wurtzite BP in P63mc, -1% biaxial strain in the (0001) plane
functional: PBE
energy relative to the unstrained cell: 3.464 meV/atom
mean in-plane stress, positive in tension: -4.759 GPa

PtNiGeSi in Pm, No. 6
functional: PBEsol
density of states within about 0.2 eV of the Fermi level: 0.275 states/eV per atom

BaSrTi2O6 in Cmmm, No. 65, on the lattice of BaSrHf2O6
functional: LDA
calculated smallest direct gap: 1.583 eV
expt.: BaSrTi2O6 (alloy, Pm-3m): smallest direct gap 3.96 eV (film, optical transmittance)

CrMoN2 in R-3m, No. 166
functional: SevenNet-l3i5 (machine-learned potential)
remark: not the ground state; doubtful: it relaxed to a cell whose proportions differ from the given one's by over 8%
energy of formation: -0.3 eV/atom

C in Fd-3m, +3% biaxial strain in the (001) plane, other dimensions held
functional: GFN1-xTB (tight binding)
energy relative to the unstrained cell: 39.12 meV/atom
mean in-plane stress, positive in tension: 35.37 GPa

AgAuF4 in I4/mcm, No. 140, +2% biaxial strain in the (001) plane, other dimensions held
functional: PBEsol
energy relative to the unstrained cell: 2.410 meV/atom
mean in-plane stress, positive in tension: 1.823 GPa

ordered PtGe0.5Si0.5 in Pmn2_1, No. 31, -1.5% biaxial strain in the (010) plane
functional: PBE
remark: doubtful: the k-mesh, or the interpolation on it, may be too coarse
density of states within about 0.2 eV of the Fermi level: 0.254 states/eV per atom

InBi in F-43m, No. 216
functional: LDA
volume: 37 Å³/atom
expt.: InBi (P4/nmm): volume 29.88 Å³/atom (diffraction)

VN in Fm-3m
functional: PBE
volume: 9 Å³/atom
expt.: volume 8.79 Å³/atom (diffraction)

HfTiZr2O8 in P-1, +1.5% biaxial strain in the (001) plane
functional: r²SCAN
longest distance from O to its first shell of neighbours: 2.127 Å
strain normal to the (001) plane: -1.165 %

Y2ScInN4 in R3m, -2.4% biaxial strain in the (0001) plane
functional: PBE
strain normal to the (0001) plane: 1.248 %

Ti4C3N in Pm-3m, No. 221
functional: r²SCAN
bulk modulus: 276 GPa